First-principles data

In the lab, unstrained In6S7 (P21/m) shows a band gap of 0.64 eV (single crystal, electrical conductivity and Hall coefficient against temperature). Calculations on In<sub>6</sub>S<sub>7</sub> (P2<sub>1</sub>/m) (-2.25% (010) biaxial strain) with HSE06 yield a computed band gap of 0.60 eV. With WC, we obtain for tetragonal Sr$_{3}$AsClBr$_{2}$ (P4/mmm) (+1% biaxial strain in (001), no Poisson relaxation) a computed band gap of 1.52 eV. With PBEsol, we obtain for Sn3Si5C6Ge2 (P3m1) (-0.8% biaxial strain in the (0001) plane) a computed band gap of 0.00 eV. With PBEsol+D3(BJ), we obtain for HgGaSbS (R3m) a computed band gap of 0.00 eV. With DSH, we obtain for BrCd<sub>2</sub>Cl<sub>3</sub>O<sub>4</sub>Pb<sub>4</sub> (P1) a computed band gap of 4.05 eV. With MS2, we obtain for SSeZn<sub>2</sub> (Cm) (-1% [100] uniaxial strain) a computed band gap of 2.05 eV. Calculations on Hf<sub>4</sub>N<sub>3</sub> (C2/m) with HISS yield a computed band gap of 0.00 eV. Calculations on Ru2Ta2C3 (C2/m) (on the lattice of Cr2Ta2C3) with HSE03 yield a computed band gap of 0.00 eV. With HSEsol, we obtain for PTeYZn (R-3m) a computed band gap of 0.52 eV. Calculations on Al<sub>2</sub>As<sub>3</sub>In<sub>2</sub>N (Amm2) with WC yield a computed band gap of 0.00 eV. With HSE06, we obtain for AuCu<sub>2</sub>Li (I-4m2) (in the AuCu<sub>2</sub>Mg lattice) a computed band gap of 0.00 eV. In experiments on CoSn (P6/mmm), the band gap is 0 eV (metallic, no gap). Calculations on CoSn (Pm-3m) with MS2 yield a computed band gap of 0.00 eV. With PBEsol, we obtain for Na<sub>2</sub>O<sub>4</sub>ScTi (P2/m) (+2.4% biaxial strain parallel to (001), zero out-of-plane strain) a computed band gap of 0.00 eV. In experiments on unstrained RhSn2 (C16, I4/mcm), the band gap is 0 eV (a metal, no gap). Calculations on RhSn<sub>2</sub> (Cmce) (+2% (010) biaxial strain) with SCAN yield a computed band gap of 0.00 eV. Measurements on O4VY (I41/amd) find a band gap of 3.8 eV. With r2SCANh, we obtain for scheelite-type O<sub>4</sub>VY (I4<sub>1</sub>/a) a computed band gap of 4.15 eV. With HSE06, we obtain for AlCu<sub>2</sub>GaS<sub>4</sub> (I-4) (-3% [110] uniaxial strain) a computed band gap of 2.70 eV.